First-principles data

LiMnVO4 (Cmcm) | r2SCAN+U (remark: without scattering by spins) | lattice thermal conductivity along the a axis at 300 K from the Boltzmann transport equation with r2SCAN+U: 6.08 W/m-K | lattice thermal conductivity along the b axis at 300 K (BTE, r2SCAN+U): 5.54 W/m-K | κph ∥ c (300 K, BTE, r2SCAN with Hubbard U): 6.96 W/m-K | largest principal value of the r2SCAN+U BTE lattice thermal conductivity tensor at 300 K: 6.96 W/m-K | r2SCAN+U BTE mean phonon thermal conductivity at 300 K neglecting phonon-isotope scattering: 6.20 W/m-K
Mg30MnNbO32 (P4/mmm) | r2SCAN+U (remark: without scattering by spins) | lattice thermal conductivity along the a axis at 300 K from the Boltzmann transport equation with r2SCAN+U: 20.58 W/m-K | lattice thermal conductivity along the b axis at 300 K (BTE, r2SCAN+U): 20.58 W/m-K | κph ∥ c (300 K, BTE, r2SCAN with Hubbard U): 19.77 W/m-K | largest principal value of the r2SCAN+U BTE lattice thermal conductivity tensor at 300 K: 20.58 W/m-K | r2SCAN+U BTE mean phonon thermal conductivity at 300 K neglecting phonon-isotope scattering: 20.94 W/m-K
NaCuO (I4/mmm) | r2SCAN+U | lattice thermal conductivity along the a axis at 300 K from the Boltzmann transport equation with r2SCAN+U: 5.31 W/m-K | lattice thermal conductivity along the b axis at 300 K (BTE, r2SCAN+U): 5.31 W/m-K | κph ∥ c (300 K, BTE, r2SCAN with Hubbard U): 5.39 W/m-K | largest principal value of the r2SCAN+U BTE lattice thermal conductivity tensor at 300 K: 5.39 W/m-K | mean free path at which the normalized cumulative κph reaches 0.5 at 300 K in r²SCAN+U BTE calculations: 27.4 nm | r2SCAN+U BTE mean phonon thermal conductivity at 300 K neglecting phonon-isotope scattering: 5.38 W/m-K
MnZr2O6 (C2/m) | r2SCAN+U (remark: without scattering by spins) | lattice thermal conductivity along the a axis at 300 K from the Boltzmann transport equation with r2SCAN+U: 15.53 W/m-K | lattice thermal conductivity along the b axis at 300 K (BTE, r2SCAN+U): 16.78 W/m-K | κph ∥ c (300 K, BTE, r2SCAN with Hubbard U): 12.98 W/m-K | largest principal value of the r2SCAN+U BTE lattice thermal conductivity tensor at 300 K: 16.78 W/m-K | r2SCAN+U BTE mean phonon thermal conductivity at 300 K neglecting phonon-isotope scattering: 14.96 W/m-K
AlMoO3 (C2/c) | r2SCAN+U (remark: without scattering by spins) | lattice thermal conductivity along the a axis at 300 K from the Boltzmann transport equation with r2SCAN+U: 23.01 W/m-K | lattice thermal conductivity along the b axis at 300 K (BTE, r2SCAN+U): 20.60 W/m-K | κph ∥ c (300 K, BTE, r2SCAN with Hubbard U): 23.02 W/m-K | largest principal value of the r2SCAN+U BTE lattice thermal conductivity tensor at 300 K: 24.06 W/m-K | r2SCAN+U BTE mean phonon thermal conductivity at 300 K neglecting phonon-isotope scattering: 22.42 W/m-K
LiNiNbO4 (P4322) | r2SCAN+U (remark: without scattering by spins) | lattice thermal conductivity along the a axis at 300 K from the Boltzmann transport equation with r2SCAN+U: 4.84 W/m-K | lattice thermal conductivity along the b axis at 300 K (BTE, r2SCAN+U): 4.84 W/m-K | κph ∥ c (300 K, BTE, r2SCAN with Hubbard U): 5.10 W/m-K | largest principal value of the r2SCAN+U BTE lattice thermal conductivity tensor at 300 K: 5.10 W/m-K | r2SCAN+U BTE mean phonon thermal conductivity at 300 K neglecting phonon-isotope scattering: 4.95 W/m-K
SrCu2O3 (Cmmm) | r2SCAN+U (remark: without scattering by spins) | lattice thermal conductivity along the a axis at 300 K from the Boltzmann transport equation with r2SCAN+U: 12.71 W/m-K | lattice thermal conductivity along the b axis at 300 K (BTE, r2SCAN+U): 8.59 W/m-K | κph ∥ c (300 K, BTE, r2SCAN with Hubbard U): 4.62 W/m-K | largest principal value of the r2SCAN+U BTE lattice thermal conductivity tensor at 300 K: 12.71 W/m-K | r2SCAN+U BTE mean phonon thermal conductivity at 300 K neglecting phonon-isotope scattering: 8.70 W/m-K
RaCaCu2O4 (P4/mmm) | r2SCAN+U (remark: without scattering by spins) | lattice thermal conductivity along the a axis at 300 K from the Boltzmann transport equation with r2SCAN+U: 6.17 W/m-K | lattice thermal conductivity along the b axis at 300 K (BTE, r2SCAN+U): 6.17 W/m-K | κph ∥ c (300 K, BTE, r2SCAN with Hubbard U): 2.40 W/m-K | largest principal value of the r2SCAN+U BTE lattice thermal conductivity tensor at 300 K: 6.17 W/m-K | r2SCAN+U BTE mean phonon thermal conductivity at 300 K neglecting phonon-isotope scattering: 4.96 W/m-K
CoAs2O6 (P-31m) | r2SCAN+U (remark: without scattering by spins) | lattice thermal conductivity along the a axis at 300 K from the Boltzmann transport equation with r2SCAN+U: 23.80 W/m-K | lattice thermal conductivity along the b axis at 300 K (BTE, r2SCAN+U): 23.80 W/m-K | κph ∥ c (300 K, BTE, r2SCAN with Hubbard U): 12.40 W/m-K | largest principal value of the r2SCAN+U BTE lattice thermal conductivity tensor at 300 K: 23.80 W/m-K | r2SCAN+U BTE mean phonon thermal conductivity at 300 K neglecting phonon-isotope scattering: 20.02 W/m-K
Cu2Zn3(AsO4)4 (P1) | r2SCAN+U | lattice thermal conductivity along the a axis at 300 K from the Boltzmann transport equation with r2SCAN+U: 1.54 W/m-K | lattice thermal conductivity along the b axis at 300 K (BTE, r2SCAN+U): 1.07 W/m-K | κph ∥ c (300 K, BTE, r2SCAN with Hubbard U): 2.03 W/m-K | largest principal value of the r2SCAN+U BTE lattice thermal conductivity tensor at 300 K: 2.25 W/m-K | mean free path at which the normalized cumulative κph reaches 0.5 at 300 K in r²SCAN+U BTE calculations: 27.6 nm | r2SCAN+U BTE mean phonon thermal conductivity at 300 K neglecting phonon-isotope scattering: 1.58 W/m-K
ilmenite-type magnesium titanate | r2SCAN+U | lattice thermal conductivity along the a axis at 300 K from the Boltzmann transport equation with r2SCAN+U: 12.55 W/m-K | lattice thermal conductivity along the b axis at 300 K (BTE, r2SCAN+U): 12.55 W/m-K | κph ∥ c (300 K, BTE, r2SCAN with Hubbard U): 11.65 W/m-K | largest principal value of the r2SCAN+U BTE lattice thermal conductivity tensor at 300 K: 12.55 W/m-K | mean free path at which the normalized cumulative κph reaches 0.5 at 300 K in r²SCAN+U BTE calculations: 48.9 nm | r2SCAN+U BTE mean phonon thermal conductivity at 300 K neglecting phonon-isotope scattering: 12.39 W/m-K; vs measured: thermal conductivity 6.7 W/(m K) (ceramic, 298 K, 1.7% porosity)
MgFeGe2O6 (C2/c) | r2SCAN+U (remark: without scattering by spins) | lattice thermal conductivity along the a axis at 300 K from the Boltzmann transport equation with r2SCAN+U: 9.09 W/m-K | lattice thermal conductivity along the b axis at 300 K (BTE, r2SCAN+U): 8.45 W/m-K | κph ∥ c (300 K, BTE, r2SCAN with Hubbard U): 12.84 W/m-K | largest principal value of the r2SCAN+U BTE lattice thermal conductivity tensor at 300 K: 13.80 W/m-K | r2SCAN+U BTE mean phonon thermal conductivity at 300 K neglecting phonon-isotope scattering: 10.46 W/m-K
CoSn(BO3)2 (R-3) | r2SCAN+U (remark: without scattering by spins) | lattice thermal conductivity along the a axis at 300 K from the Boltzmann transport equation with r2SCAN+U: 16.42 W/m-K | lattice thermal conductivity along the b axis at 300 K (BTE, r2SCAN+U): 16.42 W/m-K | κph ∥ c (300 K, BTE, r2SCAN with Hubbard U): 12.53 W/m-K | largest principal value of the r2SCAN+U BTE lattice thermal conductivity tensor at 300 K: 16.42 W/m-K | r2SCAN+U BTE mean phonon thermal conductivity at 300 K neglecting phonon-isotope scattering: 15.61 W/m-K
monoclinic zinc tungstate | r2SCAN+U | lattice thermal conductivity along the a axis at 300 K from the Boltzmann transport equation with r2SCAN+U: 4.34 W/m-K | lattice thermal conductivity along the b axis at 300 K (BTE, r2SCAN+U): 2.72 W/m-K | κph ∥ c (300 K, BTE, r2SCAN with Hubbard U): 6.55 W/m-K | largest principal value of the r2SCAN+U BTE lattice thermal conductivity tensor at 300 K: 6.62 W/m-K | mean free path at which the normalized cumulative κph reaches 0.5 at 300 K in r²SCAN+U BTE calculations: 13.1 nm | r2SCAN+U BTE mean phonon thermal conductivity at 300 K neglecting phonon-isotope scattering: 4.57 W/m-K; vs measured: thermal conductivity 4.54 W/(m K) (along c, 300 K, steady-state longitudinal heat flow)
Li4Fe(As3O9)2·4H2O (P-1) | r2SCAN+U (remark: without scattering by spins) | lattice thermal conductivity along the a axis at 300 K from the Boltzmann transport equation with r2SCAN+U: 1.19 W/m-K | lattice thermal conductivity along the b axis at 300 K (BTE, r2SCAN+U): 1.32 W/m-K | κph ∥ c (300 K, BTE, r2SCAN with Hubbard U): 1.22 W/m-K | largest principal value of the r2SCAN+U BTE lattice thermal conductivity tensor at 300 K: 1.42 W/m-K | r2SCAN+U BTE mean phonon thermal conductivity at 300 K neglecting phonon-isotope scattering: 1.26 W/m-K
Mn5Fe4O12 (P-1) | r2SCAN+U (remark: without scattering by spins) | lattice thermal conductivity along the a axis at 300 K from the Boltzmann transport equation with r2SCAN+U: 12.35 W/m-K | lattice thermal conductivity along the b axis at 300 K (BTE, r2SCAN+U): 11.27 W/m-K | κph ∥ c (300 K, BTE, r2SCAN with Hubbard U): 12.43 W/m-K | largest principal value of the r2SCAN+U BTE lattice thermal conductivity tensor at 300 K: 12.95 W/m-K | r2SCAN+U BTE mean phonon thermal conductivity at 300 K neglecting phonon-isotope scattering: 11.94 W/m-K